Calculated properties

Compound; Space group; System; Functional; Calculated min. direct gap [eV]; measured
1T-ZrSe2; P-3m1, #164; -; sX-LDA; 1.536; smallest direct gap 1.61 eV
TiO2(B); -; +1% uniaxial strain along [001]; hybrid DFT (HSE06); 4.577; unstrained TiO2 (anatase, I41/amd): smallest direct gap 3.5 eV
orthorhombic CdBa3O4; Cmmm, #65; -; DSH; 4.164; -
tetragonal InAgTe2; P-4m2, #115; -; GW (G0W0 from r2SCAN); 0.492; InAgTe2 (I-42d): smallest direct gap 1.12 eV (300 K, absorption)